| Compound | Space group | Case | measured | Theory | Remark | Result |
|---|---|---|---|---|---|---|
| YCuAs2 | P4/nmm, #129 | (100)-oriented surface, 7.7 Å film | - | vdW-DF | - | calculated energy gap 0.00 eV |
| CdH2O2 | P-3m1 | sheet, 2 layers | - | r²SCAN | - | VBM depth below vacuum 4.54 eV |
| GeC3O8 | C2 | N substituting for O (site 4 of 4), 12.5% N | - | mBJ | - | total spin magnetic moment of the cell 1 μB; maximum local spin moment 0.671 μB |
| cubic ZnTe | - | (110)-oriented surface, 6.4 Å film | surface energy = 0.56 J/m² ((110) face, fracture energy, fracture experiments) | PET-OMat-S (machine-learned potential) | - | surface energy γ 0.25 J/m² |
| MnP | Pnma, #62 | - | a = 5.91 Å (oP8, on the paper's own axes), density = 5.706 g/cm³ (X-ray) | GGA-PBEsol | - | lattice parameter a 5.143 Å; lattice parameter b 3.071 Å; c-axis lattice parameter 5.796 Å; crystal density 6.234 g/cm³; mean nearest-neighbour distance 2.242 Å; minimum distance between any two atoms 2.242 Å |
| HfWN | P31m, #157 | O(N) defect (site 2 of 2), 1 in 9 | - | WC | doubtful: it includes the strain energy of another functional's geometry | substitution energy 0.18 eV |
| Mg2ZnO3 | Immm, #71 | (001)-oriented surface, 9.1 Å film | - | SevenNet-0 (machine-learned potential) | - | surface energy γ 1.99 J/m² |
| cubic K2PtBr6 | - | (111)-oriented surface, 12.2 Å film | - | r²SCAN | - | mean nearest-neighbour distance 2.713 Å; extent of the slab's atomic coordinates along the surface normal 8.862 Å; minimum distance between any two atoms 2.483 Å |
| SiGe3O8 | P3m1 | - | - | SevenNet-0 (machine-learned potential) | doubtful: the cell and its end members may not have kept one structure | ΔH_mix relative to SiO2 (P63/mmc) and GeO2 (P63/mmc) 9.115 meV/atom |
| WMoS2Te2 | P3m1, #156 | Fe(W) defect, 1 in 4 | - | rev-vdW-DF2 | - | lattice parameter a 3.351 Å; c-axis lattice parameter 13.02 Å; average bond length at the dopant site (6 nearest neighbors) 2.513 Å; atomic volume change ΔΩ/Ω0 -0.368 % |
| Cs2HfCl6 | Fm-3m, #225 | (111)-oriented surface, 17.8 Å film | - | GGA-PBE | - | VBM depth below vacuum 6.80 eV |
| Mg3Sn | - | slab model of the (0001) surface, about 10 Å thick, with Cd for the outermost Mg | - | r²SCAN | - | average DOS within approximately ±0.2 eV of the Fermi level 0.356 states/eV per atom |
| CdPbSTe | R3m | (11-20) surface, 4.2 Å film | - | r²SCAN | - | EA 3.29 eV |
| SiGe | P3m1 | In substituting for Si, 1 in 18 | - | PET-OMat-S (machine-learned potential) | - | substitution energy 0.89 eV |
| PtCuSn2 | P-3m1 | (10-10) surface, 10.6 Å film | - | GGA-PBE | - | work function Φ 4.39 eV |
| WGeSi | I4mm, #107 | - | - | PET-OMat-S (machine-learned potential) | - | Hill shear modulus 139.0 GPa; Hill Young's modulus EH 335.0 GPa; elastic modulus C11 328.0 GPa; elastic modulus C12 137.4 GPa; elastic modulus C13 91.40 GPa; elastic modulus C33 410.2 GPa |
| CoCuAl2 | P4/mmm | Si substituting for Al, 1 in 16 | - | GGA-PBEsol | doubtful: the cells may be in different spin or electronic states, so their differences needn't come from the stated change | lattice parameter a 2.849 Å; c-axis lattice parameter 5.912 Å; average bond length at the dopant site (14 nearest neighbors) 2.645 Å; atomic volume change ΔΩ/Ω0 -0.309 % |
| Ga3Al3As5Sb | P3m1 | - | - | GFN1-xTB (tight binding) | - | Hill shear modulus 23.98 GPa; Hill Young's modulus EH 63.63 GPa; elastic modulus C11 94.04 GPa; elastic modulus C12 51.60 GPa; elastic modulus C13 33.73 GPa; elastic modulus C33 126.1 GPa |
| BaFe2PAs | I4mm, #107 | - | - | WC | - | average DOS within approximately ±0.2 eV of the Fermi level 0.578 states/eV per atom |
| In2GaAlN4 | P2_1, #4 | Al(i)× defect, 32-atom cell, from the pure elements | - | LDA | doubtful: it includes the strain energy of another functional's geometry | E_form 4.04 eV |
| LaTiO3 | I4/mcm, #140 | - | LaTiO3 (Pm-3m): volume = 12.05 Å³/atom (diffraction) | GGA-PBE | - | average volume per atom 12.3 A^3/atom |
| B2 LaHg | - | (110)-oriented surface, 8.3 Å film | - | PET-OMAD-S (machine-learned potential) | - | surface energy γ 0.65 J/m² |
| willemite-II Si3N4 | - | O(N) defect, 1 in 16 | - | PBEsol+D3(BJ) | doubtful: it includes the strain energy of another functional's geometry | substitution energy 1.16 eV |
| ordered AlP0.8Sb0.2 | Imm2, #44 | - | - | GGA-PBE | - | average volume per atom 22.5 A^3/atom |
| 1T-HfSe2 | - | two-dimensional structure, 2 layers | - | revPBE | - | EA 4.97 eV |
| MnP-type CrP | - | (001)-oriented surface, 5.9 Å film | - | r²SCAN | doubtful: it includes the strain energy of another functional's geometry | surface energy γ 2.44 J/m² |
| InAlPSb | Pmm2, #25 | Ge(P) defect, 1 in 8 | - | PET-OMat-S (machine-learned potential) | - | substitution energy 0.96 eV |
| beta-FeB | Pnma | (001) surface, 5.9 Å film | - | GGA-PBEsol | - | mean nearest-neighbour distance 1.894 Å; extent of the slab's atomic coordinates along the surface normal 4.898 Å; minimum distance between any two atoms 1.678 Å |
| TaW2MoS8 | P3m1, #156 | Ta(i)× defect, 36-atom cell | - | PBE+D3(BJ) | - | largest host-atom relaxation distance 1.427 Å |
| WMoS2Se2 | P-6m2, #187 | Se(Mo)× defect, 24-atom cell, from the pure elements | - | MACE-MPA-0 (machine-learned potential) | doubtful: it includes the strain energy of another functional's geometry | E_form 4.76 eV |
| ordered In0.5Ga0.5S | R3m, #160 | two-dimensional structure, 1 layer | - | SCAN | doubtful: it includes the strain energy of another functional's geometry | enthalpy of formation -0.70 eV/atom |
| B3Al2P5 | Cm, #8 | Ti(Al) defect (site 1 of 2), 1 in 6 | - | GGA-PBE | - | lattice parameter a 5.871 Å; lattice parameter b 3.390 Å; c-axis lattice parameter 15.12 Å; average bond length at the dopant site (4 nearest neighbors) 2.327 Å; atomic volume change ΔΩ/Ω0 -1.624 % |